Computed values

[HSE06@PBE] ordered Mg0.5Cd0.5S [P3m1, no. 156], in the unit cell of MgCdSe2: theoretical Eg = 2.41 eV
[rev-vdW-DF2] GaAl2N3 [I4/mmm], +1% uniaxial strain along [100]: theoretical Eg = 2.55 eV [observed: GaAl2N3 (alloy, P63mc): band gap 4.87 eV (film, optical transmittance and reflectance)]
[GW (G₀W₀@PBE)] B1 CaS, +2.4% [001] uniaxial strain: theoretical Eg = 4.08 eV [observed: unstrained CaS (NaCl type, Fm-3m): band gap 4.43 eV (single crystal, 2 K, indirect, X conduction band to Γ valence band)]
[GLLB-SC] ordered Ga0.5Al0.5N [P3m1, no. 156]: theoretical Eg = 4.58 eV
[PBE0] ZrSiC2 [R3m]: theoretical Eg = 2.41 eV
[HSE06@PBE] Al3PAs2 [I-4m2, no. 119]: theoretical Eg = 2.12 eV
[LDA] Mg2Cd [Fm-3m, no. 225]: theoretical Eg = 0.00 eV
[HSE06@PBE] cubic BaCl2 [Fm-3m, no. 225]: theoretical Eg = 6.94 eV